Simulation summary

We ran GGA-PBEsol on TaMnPd₆ (P4/mmm, tetragonal) (at 10 GPa) and found that its polycrystalline transverse sound velocity is 2.901 km/s and its Debye temperature ΘD from the average sound velocity is 400.5 K.
We ran PET-MAD-S 1.6+D3(BJ) (machine-learned potential) on NaBiS2 (Cmmm) and found that its polycrystalline transverse sound velocity is 2.331 km/s and its Debye temperature ΘD from the average sound velocity is 269.6 K.
We ran PET-OMat-S (machine-learned potential) on Ta₂V₂CrRh (P1̄, triclinic) and found that its polycrystalline transverse sound velocity is 2.634 km/s and its Debye temperature ΘD from the average sound velocity is 357.2 K.
When Li₂ZnBr₂I₂ (P1, triclinic) is calculated with r²SCAN, the polycrystalline transverse sound velocity is 1.328 km/s and the Debye temperature ΘD from the average sound velocity is 140.1 K.
When Ru₃Ni (Pmm2, orthorhombic) is calculated with GGA-PBEsol, the polycrystalline transverse sound velocity is 3.591 km/s and the Debye temperature ΘD from the average sound velocity is 511.6 K.
We ran MACE-MPA-0+D3(BJ) (machine-learned potential) on Cd₄AsSe₂I (Ama2, orthorhombic) and found that its polycrystalline transverse sound velocity is 1.244 km/s and its Debye temperature ΘD from the average sound velocity is 133.4 K.
When RuPt₄Ni₃ (I4/mmm, tetragonal) is calculated with r²SCAN, the polycrystalline transverse sound velocity is 2.457 km/s and the Debye temperature ΘD from the average sound velocity is 343.3 K.
We ran optB88-vdW on PdTe (F4̄3m, cubic) and found that its polycrystalline transverse sound velocity is 0.465 km/s and its Debye temperature ΘD from the average sound velocity is 51.83 K. As measured, PdTe (NiAs-type hexagonal, P63/mmc) has a Debye temperature of 213 K (single crystal, calorimetric, low-temperature specific heat).
When HfAl₂F₈ (C2/m, monoclinic) is calculated with GGA-PBEsol, the polycrystalline transverse sound velocity is 2.403 km/s and the Debye temperature ΘD from the average sound velocity is 334.5 K.
We ran GGA-PBEsol on Cr₇Ga (I4/mmm, tetragonal) (remark: doubtful) and found that its polycrystalline transverse sound velocity is 3.833 km/s and its Debye temperature ΘD from the average sound velocity is 554.0 K.
We ran r²SCAN on ScPS₂Se₂ (P1, triclinic) and found that its polycrystalline transverse sound velocity is 2.194 km/s and its Debye temperature ΘD from the average sound velocity is 247.7 K.
We ran r²SCAN on RbHSe (P2₁/m, monoclinic) and found that its polycrystalline transverse sound velocity is 1.280 km/s and its Debye temperature ΘD from the average sound velocity is 138.2 K.